Formula, Space group, Case, Functional, Remark, Result, experimental value
KAcSeTe, R3m, "(11-20) surface, 9.3 Å film", SG4, -, theoretical lowest direct bandgap 2.122 eV, -
Cr2WTa, P4/mmm, -, DFT-r2SCAN, -, electronic DOS in a window of about ±0.4 eV centered on the Fermi energy 0.598 states/eV per atom, -
PtRh (110) surface, P4/nmm, 7.7 Å thick film, r²SCAN+SOC, doubtful: it includes the strain energy of another functional's geometry, surface energy 2.4 J m-2, -
CuC2NH2Br, P-1, -, r²SCAN+D3(BJ), -, V/N 13 A^3/atom, "volume = 13.89 Å³/atom (120 K, diffraction)"